DFT results

marcasite chromium diantimonide; optB86b-vdW; spin magnetic moment of Cr: 2.57 Bohr magnetons [measured: ordered moment = 1.94 μB (marcasite, for Cr, neutron diffraction)]